DFT results

Calculations on vacancy-ordered double perovskite potassium hexachlorotitanate(IV) in Fm-3m, cubic (+1.6% uniaxial strain along [110], other dimensions held) with GGA-PBEsol (remark: doubtful) yield an electron effective mass of 2.19 electron masses.
With r²SCAN, we obtain for Ba<sub>2</sub>ZrTiO<sub>6</sub> in P4/mmm, tetragonal (-0.8% uniaxial strain along [110]) a mean transverse strain of 0.192 %.
Calculations on MgZnO<sub>2</sub> in Cm, monoclinic (at 4 GPa) with rigid-ion Morse (force field) yield a volume of 11.5 Å³ per atom.
Experimentally, ZnO (P63mc) has a formation enthalpy of -348 kJ/mol (298 K). Calculations on rock-salt ZnO in Fm-3m with SevenNet-l3i5+D3(BJ) (machine-learned potential) yield a formation energy of -1.35 eV per atom.
Calculations on MnVAs<sub>2</sub>Br<sub>2</sub> in Pm, monoclinic with GGA-PBEsol yield a formation energy of -0.31 eV per atom.
As measured, Na3Sb (α, P63/mmc) has a band gap of 1.1 eV. With GW (G0W0 from PBE), we obtain for cubic trisodium antimonide a calculated smallest direct gap of 1.105 eV.
When LiAs (P21/c) is measured, the volume is 18.01 Å³/atom (diffraction). With LAK, we obtain for LiAs in P4/mmm a volume of 16.4 Å³ per atom.
With GGA-PBE, we obtain for CdZn<sub>4</sub>Se<sub>5</sub> in I-4m2, tetragonal (+2.25% shear strain between [110] and [001]) a mean distance to the nearest neighbour of 2.502 Å, a shortest distance from Cd to its first shell of neighbours of 2.655 Å and a longest distance from Cd to its first shell of neighbours of 2.664 Å.
Calculations on NiAs-type manganese(II) telluride (-4.5% uniaxial strain along [0001]) with r²SCAN yield a magnetic moment of 0.00 μB per atom.
With rigid-ion Morse (force field), we obtain for TiSi<sub>3</sub>O<sub>8</sub> in P3m1, trigonal (-1.2% uniaxial strain along [1-100]) an energy relative to the unstrained cell of -7.795 meV/atom and a uniaxial stress, positive in tension of 1.824 GPa.
Calculations on LiFeF<sub>3</sub> in Cmc2<sub>1</sub>, orthorhombic (+2.4% biaxial strain in the (001) plane) with AM05 yield a largest spin moment on one atom of 3.337 μB.
With r2SCAN+rVV10, we obtain for InGa<sub>4</sub>As<sub>2</sub>Sb<sub>3</sub> in R3m, rhombohedral (remark: doubtful) a density of states within about 0.2 eV of the Fermi level of 0.017 states/eV per atom.
Calculations on In<sub>3</sub>GaAs<sub>2</sub>Sb<sub>2</sub> in P-4m2, tetragonal (+0.75% biaxial strain in the (001) plane) with GGA-PBE yield an energy relative to the unstrained cell of 0.693 meV/atom and a mean in-plane stress, positive in tension of 0.483 GPa.
Calculations on Sr3Zr2SnO9 in P4/mmm with rigid-ion Morse (force field) yield a volume of 14.1 Å³ per atom.
Calculations on IrPd<sub>2</sub>NiGe<sub>2</sub> in P-4m2, tetragonal with GGA-PBE yield a formation energy of -0.39 eV per atom.
With GGA-PBE, we obtain for GePt<sub>3</sub>S<sub>4</sub> in Pmmm, orthorhombic a volume of 20.2 Å³ per atom.
Calculations on YScInN<sub>3</sub> in P3m1, trigonal with HSE yield a calculated band gap of 2.26 eV.
With DFT-LDA, we obtain for InGaSe<sub>2</sub> in R3m, rhombohedral (+2% biaxial strain in the (0001) plane) (remark: without LO-TO splitting) a highest zone-center phonon of 263 cm⁻¹.
With RPBE, we obtain for Sn3Ge5 in Cm a density of states within about 0.2 eV of the Fermi level of 0.130 states/eV per atom.
With PBE+D3, we obtain for PbCdTe<sub>2</sub> in P3m1, trigonal an electron effective mass of 0.29 electron masses.
Calculations on Si4SSe7 in C2 with SevenNet-l3i5 (machine-learned potential) yield a lowest optical phonon at the zone centre (negative if imaginary) of 40.08 cm⁻¹.
Calculations on Rh2CuAl2 in P3m1 with GGA-PBEsol yield a volume of 14.8 Å³ per atom.
With GGA-PBE, we obtain for VFeSb in F-43m, cubic (on the lattice of NbFeSb) a largest spin moment on one atom of 0.000 μB.
Calculations on Sn<sub>2</sub>SSe in Pmm2, orthorhombic with rSCAN yield a calculated band gap of 0.00 eV.
With PBE+D3(BJ), we obtain for WMoS2Se2 in P3m1 (remark: without LO-TO splitting) a highest zone-center phonon of 437 cm⁻¹.
With GGA-PBEsol, we obtain for Fe<sub>3</sub>CoMn<sub>3</sub> in Cm, monoclinic (+1% biaxial strain in the (100) plane) (remark: doubtful) a longest distance from Mn to its first shell of neighbours of 2.459 Å and a strain normal to the (100) plane of -0.958 %.
Calculations on inverse perovskite La<sub>3</sub>InN with DFT-LDA yield a calculated band gap of 0.00 eV.
Experiment gives La (Im-3m) a C44 of 10 GPa (bcc, bcc phase, stabilised by temperature). With GGA-PBEsol, we obtain for bcc lanthanum metal (remark: doubtful: the cell is unstable against strain in DFT) an elastic constant C11 of -13.76 GPa, an elastic constant C12 of 50.51 GPa and an elastic constant C44 of 5.39 GPa.
With LAK, we obtain for Sn<sub>2</sub>GeSi<sub>2</sub> in R3m, rhombohedral a density of states within about 0.2 eV of the Fermi level of 0.015 states/eV per atom.
Experimentally, PtBi2 (pyrite, Pa-3) has a density of 13.526 g/cm³ (298 K). With GGA-PBE, we obtain for platinum dibismuthide in P-3m1, trigonal (started as C2/m) a density of 12.11 g/cm³, a mean distance to the nearest neighbour of 2.797 Å, a lattice constant a of 4.169 Å, a lattice constant c of 5.587 Å and a shortest distance from Pt to another atom of 2.797 Å.
With DFT-LDA, we obtain for Mg3ZnO4 in Cmmm (-3% biaxial strain in the (001) plane, other dimensions held) a calculated smallest direct gap of 3.817 eV.
Calculations on RbCaInP<sub>2</sub> in P-4m2, tetragonal with GGA-PBEsol (remark: doubtful) yield a static dielectric constant of 10.6.